At the SCAN level, Ba (Im-3m) shows a longitudinal speed of sound of 2.12 km/s, a transverse speed of sound of 1.27 km/s and a Debye temperature of 101 K. In experiments on it, the longitudinal speed of sound is 2080 m/s (295 K), the transverse speed of sound is 1160 m/s (295 K) and the Debye temperature is 110 K (approximate value).

According to revTPSS, cubic Na3Si17 (Fd-3m) has a longitudinal speed of sound of 7.87 km/s, a transverse speed of sound of 4.50 km/s and a Debye temperature of 550 K. Experimentally, Na3Si17 (Fd-3m) has a Debye temperature of 575 K (type-II clathrate, calorimetric, heat capacity).

At the MS2 level, cubic Yb (Fm-3m) shows a longitudinal speed of sound of 2.06 km/s, a transverse speed of sound of 1.11 km/s and a Debye temperature of 98.9 K. As measured, Yb (fcc, Fm-3m) has a longitudinal speed of sound of 1820 m/s. As measured, Yb (α) has a Debye temperature of 118 K (0 K, from elastic constants).

At the revTPSS level, hexagonal B2Re (P63/mmc) shows a longitudinal speed of sound of 7.62 km/s, a transverse speed of sound of 4.74 km/s and a Debye temperature of 744 K. Measurements on it find a Debye temperature of 731 K (hexagonal B2Re type, 295 K, from elastic constants, resonant ultrasound spectroscopy).